When rhombohedral ordered Hf0.75Ti0.25Fe2 (R3m) ((10-10)-plane biaxial strain: +1.5%, cell clamped out of plane) is calculated with r²SCAN (remark: doubtful), the net magnetization is 1.23 Bohr magnetons per atom.
When rhombohedral Cr2Te3 (R-3) is calculated with PBEsol+SOC, the net magnetization is 1.22 Bohr magnetons per atom. In experiments on CrTe1.5 (alloy, P-31c), the saturation moment per atom is 0.72 μB (5 K, magnetisation isotherm).
When cubic TiNbF6 (Fm-3m) is calculated with SCAN (remark: doubtful: a missing or small moment may come from starting with too little spin, or none), the net magnetization is 0.14 Bohr magnetons per atom.
When Ce2O2Te (I4/mmm) is calculated with PBEsol+SOC, the net magnetization is 0.38 Bohr magnetons per atom.
We ran r²SCAN on rhombohedral Nb4W2CoNi (R-3m) (remark: doubtful) and found that its net magnetization is 0.33 Bohr magnetons per atom.
When Ni is calculated with r²SCAN, the net magnetization is 0.72 Bohr magnetons per atom. As measured, it has a saturation moment per atom of 0.606 μB (at absolute zero).
When AlFe (Pm-3m) is calculated with GGA-PBEsol, the net magnetization is 0.35 Bohr magnetons per atom.
When tetragonal MnCoZn2 (I4/mmm) (under an applied pressure of 6 GPa) is calculated with WC, the net magnetization is 1.06 Bohr magnetons per atom.
We ran PBE+U on SrCu3V4O12 (C2/m) and found that its net magnetization is 0.05 Bohr magnetons per atom.
We ran GGA-PBEsol on Cr8Co (I4/mmm) (-1.2% uniaxial strain along [100]) and found that its net magnetization is 0.25 Bohr magnetons per atom.
We ran optPBE-vdW on Mn4Co5 (I4/mmm) and found that its net magnetization is 2.27 Bohr magnetons per atom.
When rhombohedral SbNiF6 (R-3) is calculated with HSE12s, the net magnetization is 0.12 Bohr magnetons per atom.
We ran HSE12s on Pt3Mn4 (R3) (at 10 GPa) (remark: not the ground state) and found that its net magnetization is 2.62 Bohr magnetons per atom.
When Ru2Ir9Co (P4/mmm) is calculated with r²SCAN (remark: doubtful), the net magnetization is 0.19 Bohr magnetons per atom.
When tetragonal Pd5Mn2Sb (I4/mmm) is calculated with vdW-DF-cx (remark: not the ground state), the net magnetization is 1.06 Bohr magnetons per atom.
When monoclinic FeNi2Se4 (C2/m) (spiral order, spins rotating in 120° steps) is calculated with BLYP, the net magnetization is 0.00 Bohr magnetons per atom.
When TiFeIrZn (F-43m) (spins parallel) is calculated with r²SCAN, the net magnetization is 0.43 Bohr magnetons per atom.
We ran r²SCAN on orthorhombic MnPt2Ni3 (Pmmm) (under an applied pressure of 8 GPa) and found that its net magnetization is 1.07 Bohr magnetons per atom.
We ran GGA-PBEsol on orthorhombic V2Cr2Al5 (Immm) (ε_biax = +2% in the (001) plane) and found that its net magnetization is 0.21 Bohr magnetons per atom.
When rhombohedral Ba6Ni5O15 (R32) is calculated with vdW-DF2, the net magnetization is 0.08 Bohr magnetons per atom.
When Ni2Mo3O8 (P63mc) (+2% uniaxial strain along [0001]) is calculated with SOGGA (remark: doubtful: a label or description may not fit the structure that was computed), the net magnetization is 0.31 Bohr magnetons per atom.
When tetragonal Sr2CoPt3Si4 (P-4m2) is calculated with AM05, the net magnetization is 0.08 Bohr magnetons per atom.
We ran LDA on V3Se4Te2 (P3m1) (spins ferromagnetic) and found that its net magnetization is 0.20 Bohr magnetons per atom.
We ran GGA-PBEsol on rhombohedral RbCeS2 (R-3m) (strained +4.5% in shear between [11-20] and [0001]) and found that its net magnetization is 0.25 Bohr magnetons per atom.